DFT results

[HSE06] ScAgAlSn [Pmmm], cell parameters taken from ScAgGaSn (remark: without LO-TO splitting): highest Γ-point phonon frequency = 272 cm⁻¹
[PBEsol] PdAu₂Zn₂ [R3̄m] (remark: without LO-TO splitting): highest Γ-point phonon frequency = 186 cm⁻¹
[HSE06] KCuO [I4/mmm], under biaxial strain of +3% in the (001) plane (remark: without LO-TO splitting): highest Γ-point phonon frequency = 577 cm⁻¹
[PET-OMAD-S (machine-learned potential)] In₂GaN₃ [P3m1] (remark: without LO-TO splitting): highest Γ-point phonon frequency = 648 cm⁻¹
[PBEsol] Ba₂CoGa [R3m], +1% uniaxial strain parallel to [112̄0] (remark: without LO-TO splitting): highest Γ-point phonon frequency = 201 cm⁻¹
[PBEsol] MgIn₃ [Pm3̄m] (remark: without LO-TO splitting): highest Γ-point phonon frequency = 165 cm⁻¹
[HSE06] IrPt [P4/nmm] (remark: without LO-TO splitting): highest Γ-point phonon frequency = 218 cm⁻¹
[HSE12s] V₃SnN [Pm3̄m] (remark: without LO-TO splitting): highest Γ-point phonon frequency = 650 cm⁻¹
[PBEsol] TlMgGaI₂Br₄ [C2] (remark: without LO-TO splitting): highest Γ-point phonon frequency = 245 cm⁻¹
[HSE06] RePd2 [Cmcm], on the lattice of ReNi2 (remark: without LO-TO splitting): highest Γ-point phonon frequency = 368 cm⁻¹
[r2SCAN] Na₂ThP₂ [P3̄m1], +1.5% uniaxial strain parallel to [0001] (remark: without LO-TO splitting): highest Γ-point phonon frequency = 268 cm⁻¹
[r2SCAN+D3(BJ)] tetradymite-type Bi₂Se₂Te (remark: without LO-TO splitting): highest Γ-point phonon frequency = 172 cm⁻¹; vs measured: highest zone-centre phonon 159 cm⁻¹ (rhombohedral tetradymite-type, 300 K, polarised micro-Raman)
[LDA] NbW₃ [P4/mmm] (remark: without LO-TO splitting): highest Γ-point phonon frequency = 264 cm⁻¹
[PBEsol] CdZnSi₂P₄ [I4̄] (remark: without LO-TO splitting): highest Γ-point phonon frequency = 484 cm⁻¹
[PBEsol] HfAuCd₂ [F4̄3m] (remark: without LO-TO splitting): highest Γ-point phonon frequency = 143 cm⁻¹
[PET-OMat-S (machine-learned potential)] WTi3Si4 [Pmm2] (remark: without LO-TO splitting): highest Γ-point phonon frequency = 421 cm⁻¹
[PBEsol] Bi₂GeO₅ [Cmc2₁], +1.5% (100) biaxial strain, out-of-plane dimension fixed (remark: without LO-TO splitting): highest Γ-point phonon frequency = 800 cm⁻¹
[r2SCAN+rVV10] SnTiO₃ [P2₁/m], under biaxial strain of +1.2% in the (010) plane (remark: without LO-TO splitting): highest Γ-point phonon frequency = 794 cm⁻¹; vs measured: unstrained SnTiO3 (R-3): highest zone-centre phonon 706 cm⁻¹ (powder, 300 K, Raman)
[r2SCAN] ZrIr2Zn [P4/mmm] (remark: without LO-TO splitting): highest Γ-point phonon frequency = 221 cm⁻¹
[PET-MAD-S 1.6+D3(BJ) (machine-learned potential)] Au2In2Se3S [Pm] (remark: without LO-TO splitting): highest Γ-point phonon frequency = 336 cm⁻¹
[SevenNet-l3i5 (machine-learned potential)] V₃GaO₈ [Cm], -2.4% uniaxial strain parallel to [010] (remark: without LO-TO splitting): highest Γ-point phonon frequency = 870 cm⁻¹
[PBEsol] Cs₂SCl₄IBr [I4mm] (remark: without LO-TO splitting): highest Γ-point phonon frequency = 326 cm⁻¹
[PBEsol] Zn₆S₅Se [P31m] (remark: without LO-TO splitting): highest Γ-point phonon frequency = 333 cm⁻¹
[r2SCAN] Cd₅Se₃Te₂ [R3m], -0.75% uniaxial strain parallel to [0001] (remark: without LO-TO splitting): highest Γ-point phonon frequency = 195 cm⁻¹